Simulation summary

## Li2HgSiTe4 [I-42m]
HSE06+D3 results
calculated energy band gap: 1.73 eV

## Ba2Zn5O7 [Pmn21]
r²SCAN results
hydrostatic piezoelectric charge coefficient: 38.2 pC/N
lowest principal piezoelectric d coefficient (E ∥ polar axis): -28.6 pC/N
max. piezoelectric shear coefficient d_shear: 84.6 pC/N
maximum thickness-shear electromechanical coupling coefficient k²: 49.7 %

## InAlO3 [P63/mmc]
r²SCAN results
κph,a (300 K, r2SCAN BTE): 30.14 W m⁻¹ K⁻¹
b-axis κl at T = 300 K obtained by solving the BTE with the r²SCAN functional: 30.14 W m⁻¹ K⁻¹
κph ∥ c (300 K, BTE, r2SCAN): 26.21 W m⁻¹ K⁻¹
Λ50 at 300 K (phonon BTE, r2SCAN): 103.1 nm
isotopically pure average lattice thermal conductivity at 300 K (r2SCAN, BTE): 28.88 W m⁻¹ K⁻¹
four-phonon (4ph) share of scattering among the phonons responsible for heat transport at 300 K from the Peierls–Boltzmann equation in r2SCAN: 2.8 %

## LiCu2VSe4 [P-42m]
HSE results
total magnetic moment per atom: 0.00 μB per atom

## Li2Nb5Pd [P4mm]
r²SCAN results
E_form: -0.05 eV atom⁻¹

## Rb2Mg3Te4 [Pm]
r²SCAN, of the electrons alone, at long wavelengths results
linear birefringence: 0.120
optical index n: 2.127

## Li2Zr3N4 [P63/mmc]
r²SCAN results
shear modulus: 145 GPa
elastic modulus (E): 345 GPa

## Li2BaTb3ScTe6 [R3m]
r²SCAN results
volume: 29.0 Å³/atom

## Sn2OIF [P21/m]
r²SCAN with the gap of HSE06, with independent particles results
film extinction coefficient at 248 nm: 1.71
index of refraction of the film at 248 nm: 2.60

## BaYMn2O5 [P4/nmm]
r²SCAN+U results
volume: 13.1 Å³/atom
experiment: volume = 13.08 Å³/atom (diffraction)

## half-Heusler TiNiPb [F-43m], temperature: 300
Boltzmann equation in r²SCAN results
Tr(κL)/3 at 300 K from DFT (r2SCAN) and the Boltzmann transport equation: 18.76 W m⁻¹ K⁻¹
lattice thermal conductivity along the least conductive direction at 300 K (BTE, r2SCAN): 18.76 W m⁻¹ K⁻¹
ratio of κL in the most conductive direction to that in the least conductive at 300 K (Boltzmann transport, r²SCAN): 1.00
mean fractional phonon linewidth at T = 300 K from r²SCAN Boltzmann transport calculations: 0.30 %
ratio of coherence conductivity κc to total lattice thermal conductivity κL at 300 K (BTE with the r2SCAN functional): 0.00 %

## Ca2MgPd2 [Immm]
r²SCAN results
volume: 22.6 Å³/atom

## VO(SO4) [P21/c], temperature: 300
r²SCAN results
remark: without scattering by spins
lattice contribution to the thermal conductivity at 300 K, maximized over direction (Boltzmann equation, r2SCAN functional): 9.38 W m⁻¹ K⁻¹
isotopically pure average lattice thermal conductivity at 300 K (r2SCAN, BTE): 7.15 W m⁻¹ K⁻¹
κph,a (300 K, r2SCAN BTE): 8.72 W m⁻¹ K⁻¹
b-axis κl at T = 300 K obtained by solving the BTE with the r²SCAN functional: 3.38 W m⁻¹ K⁻¹
κph ∥ c (300 K, BTE, r2SCAN): 9.29 W m⁻¹ K⁻¹

## Ta [P6/mmm]
r²SCAN results
remark: the magnetic order is undecided
site magnetic moment (max.): 0.07 μB
Js: 0.02 T
abs(P(EF)): 6 %
energy advantage of parallel spin alignment over the best alternative arrangement: 0.2 meV per magnetic atom

## YTcRu [Amm2]
r²SCAN results
density ρ: 8.87 g/cc
energy above the lowest-energy combination of other phases: -14 meV atom⁻¹
cohesive energy Ec: 5.84 eV atom⁻¹
DOS(EF): 0.71 per eV per atom

## Ta4WSb3As [Cm]
r²SCAN, intrinsic part, bands filled at 300 K results
σSH (r2SCAN, spin ∥ spin current): 297 ħ/e S/cm
intrinsic spin Hall conductivity calculated with r²SCAN: -607 ħ/e S/cm

## TlLaSe2 [R-3m]
r²SCAN results
total magnetic moment per atom: 0.00 μB per atom

## Nb17V6Tc8O16 [P4mm]
r²SCAN, with independent particles results
film extinction coefficient at 365 nm: 3.15
index of refraction of the film at 365 nm: 2.73

## Nd2Bi [I4/mmm]
r²SCAN+rVV10 results
transport spin polarization (negative if minority spins dominate): 32 %
root-mean-square band velocity at EF: 3.53 10⁵ m/s
lowest plasma frequency ωp along any direction: 1.91 eV
resistivity–mean free path product: 23.9 10⁻¹⁶ Ω m²
resistivity–mean free path product along the most favorable axis: 19.7 10⁻¹⁶ Ω m²
resistivity–mean free path product along the least favorable axis: 42.2 10⁻¹⁶ Ω m²

## InSnAsSe [R3m]
HSE06+D3 results
calculated energy band gap: 0.55 eV

## KLaSn2Te2O12 [P312], temperature: 300
r²SCAN results
κph ∥ c (300 K, BTE, r2SCAN): 0.89 W m⁻¹ K⁻¹

## Ti2Ni2GeSi [P-4m2]
r²SCAN results
shear modulus: 100 GPa
elastic modulus (E): 249 GPa

## Ca2Mg(CO3)3 [P31c]
Boltzmann equation in r²SCAN results
ratio of coherence conductivity κc to total lattice thermal conductivity κL at 300 K (BTE with the r2SCAN functional): 32.00 %
ratio of κL in the most conductive direction to that in the least conductive at 300 K (Boltzmann transport, r²SCAN): 1.05
lattice thermal conductivity along the least conductive direction at 300 K (BTE, r2SCAN): 2.10 W m⁻¹ K⁻¹
mean fractional phonon linewidth at T = 300 K from r²SCAN Boltzmann transport calculations: 3.90 %
mean phonon thermal conductivity at 300 K calculated with the r2SCAN functional: 2.13 W m⁻¹ K⁻¹

## ZrS3 [P21/m]
r²SCAN+rVV10 results
E_form: -1.44 eV atom⁻¹
experiment: formation enthalpy = -619.8 kJ/mol, or -1.606 eV/atom (powder, assessed value from Chemical Thermodynamics of Zirconium)

## Cs4BaSr3Sb3AsO12 [P3]
Boltzmann equation in r²SCAN results
ratio of coherence conductivity κc to total lattice thermal conductivity κL at 300 K (BTE with the r2SCAN functional): 18.37 %
ratio of κL in the most conductive direction to that in the least conductive at 300 K (Boltzmann transport, r²SCAN): 2.70
lattice thermal conductivity along the least conductive direction at 300 K (BTE, r2SCAN): 0.52 W m⁻¹ K⁻¹
mean fractional phonon linewidth at T = 300 K from r²SCAN Boltzmann transport calculations: 3.86 %
mean phonon thermal conductivity at 300 K calculated with the r2SCAN functional: 1.11 W m⁻¹ K⁻¹

## Ca2LaTi3N6 [Pmmn]
r²SCAN results
shear modulus: 76 GPa
elastic modulus (E): 195 GPa

## WMn2B4 [Immm]
r²SCAN results
total magnetic moment per atom: 0.60 μB per atom

## wurtzite MnSe
HSE results
calculated minimum direct band gap: 3.33 eV
experiment: MnSe (P63mc): band gap = 3.5 eV (nanostructure, optical gap)

## InGa3O6 [R-3]
r²SCAN results
shear modulus: 87 GPa
elastic modulus (E): 231 GPa

## Al10Si2O19 [Pm]
r²SCAN results
shear modulus: 69 GPa
elastic modulus (E): 176 GPa

## Si3As4O12 [P1]
r²SCAN results
total magnetic moment per atom: 0.00 μB per atom

## MgPtGe [F-43m]
r²SCAN results
bandwidth of hyperbolic dispersion: 0.00 eV
C* (CIE L*C*h): 35
color coordinate L*: 90
CIELAB a*: -6
b*: 35
plasma energy (minimum over polarisation directions): 7.29 eV